Computed values

r²SCAN predicts that hexagonal RbVBr3 in P63/mmc, hexagonal (under uniaxial strain of +1.5% in the [1-100] direction) has a largest local magnetic moment (spin contribution) of 2.659 μB, an energy difference ΔE with respect to the unstrained lattice of 0.519 meV atom⁻¹ and a σ (uniaxial, tension positive) of 0.385 GPa. In experiments on unstrained RbVBr3 (hexagonal, P63/mmc), the ordered moment is 1.5 μB (for V, extrapolated to 0 K).

HSE06 gives K3CeSb2S8 in P21/c a largest local magnetic moment (spin contribution) of 0.980 μB.

LDA gives double perovskite Sr2CaIrO6 (remark: not the ground state; doubtful: differences from other cells or methods may come from unequal k-meshes, smearings or other settings) a largest local magnetic moment (spin contribution) of 1.135 μB. In experiments on it, the ordered moment is 1.33 μB (for Ir, by neutron diffraction).

LDA predicts that tetragonal manganese sulfide in P42/mnm, tetragonal (under an applied pressure of 10 GPa) has a largest local magnetic moment (spin contribution) of 2.295 μB. Experimentally, MnS (α, Fm-3m) at ambient pressure has an ordered moment of 5 μB (for Mn, low temperature, neutron diffraction).

PBEsol predicts that tetragonal VSn4 in I-42m, tetragonal (under uniaxial strain of +1% in the [100] direction) (remark: doubtful) has a largest local magnetic moment (spin contribution) of 1.259 μB.

vdW-DF-cx+SOC gives hexagonal V3Se2Te4 in P-6m2, hexagonal a largest local magnetic moment (spin contribution) of 0.904 μB and a maximum absolute m_orb over all atomic sites of 0.015 μB.

LDA gives Sr2MnWO6 in P21/c (+2.4% biaxial strain in the (100) plane) (remark: not the ground state) a largest local magnetic moment (spin contribution) of 4.370 μB. Experiment gives unstrained Sr2MnWO6 (P21/c) an ordered moment of 4.54 μB (for Mn, 2.4 K, neutron powder diffraction).

AM05 gives hexagonal CrPt3 in P63/mmc, hexagonal (spiral magnetic structure, 90° turn angle) a largest local magnetic moment (spin contribution) of 2.411 μB. When CrPt3 (Pm-3m) is measured, the ordered moment is 2.22 μB (for Cr, 300 K, ordered alloy).

PBEsol+SOC gives CaMnWO6 in P312 a largest local magnetic moment (spin contribution) of 2.698 μB and a maximum absolute m_orb over all atomic sites of 0.022 μB.

LDA gives monoclinic C4H16Cl4FeN2 in P21/c, monoclinic (under an applied pressure of 1 GPa) a largest local magnetic moment (spin contribution) of 3.270 μB.

HISS predicts that Ca2FeO3Br in P4/nmm (remark: not the ground state) has a largest local magnetic moment (spin contribution) of 4.090 μB.

WC predicts that Ca2MnO3 in Immm (+1.2% uniaxial strain along [010]) has a largest local magnetic moment (spin contribution) of 4.506 μB.

vdW-DF-cx predicts that tetragonal CaRuO4 in I41/amd, tetragonal has a largest local magnetic moment (spin contribution) of 0.931 μB.

vdW-DF2 predicts that orthorhombic UO2Br in Cmcm, orthorhombic has a largest local magnetic moment (spin contribution) of 1.069 μB.

PBEsol+SOC predicts that Li2MnCl4 in I-42m has a largest local magnetic moment (spin contribution) of 4.331 μB and a maximum absolute m_orb over all atomic sites of 0.003 μB.

rVV10 predicts that triclinic C30H16N9 in P-1, triclinic (under an applied pressure of 2 GPa) has a largest local magnetic moment (spin contribution) of 0.026 μB.

LDA predicts that tetragonal MnBeSe2 in P-4m2, tetragonal (ferromagnetic alignment) has a largest local magnetic moment (spin contribution) of 4.157 μB.

HSE06 predicts that rhombohedral Li2MgCoN2 in R3m, rhombohedral (remark: not the ground state) has a largest local magnetic moment (spin contribution) of 2.498 μB.

HSE03 predicts that cubic PuAl3 in Pm-3m, cubic (remark: doubtful: the result may have an error that comes from the set-up or the analysis) has a largest local magnetic moment (spin contribution) of 5.051 μB.

PBEsol gives HfVO4 in C2/m (+0.8% biaxial strain in the (001) plane) a largest local magnetic moment (spin contribution) of 0.967 μB, an energy difference ΔE with respect to the unstrained lattice of 1.420 meV atom⁻¹ and a mean in-plane normal stress in the tension-positive convention of 2.505 GPa.

mBJ gives ilmenite NiTiO3 in R-3 (+2% uniaxial strain along [0001]) a largest local magnetic moment (spin contribution) of 1.792 μB. In experiments on unstrained NiTiO3 (R-3), the ordered moment is 2.25 μB (for Ni).

MN12-SX gives trigonal MgMnF6 in P312, trigonal a largest local magnetic moment (spin contribution) of 3.014 μB.

r2SCAN+rVV10 predicts that monoclinic AlVCl4I2 in C2/m, monoclinic (fixed VCrCl4I2 cell) has a largest local magnetic moment (spin contribution) of 1.864 μB.

HSE06 gives rhombohedral KRuBi2O6 in R3, rhombohedral (-3.6% isotropic strain within the (0001) plane) a largest local magnetic moment (spin contribution) of 1.971 μB.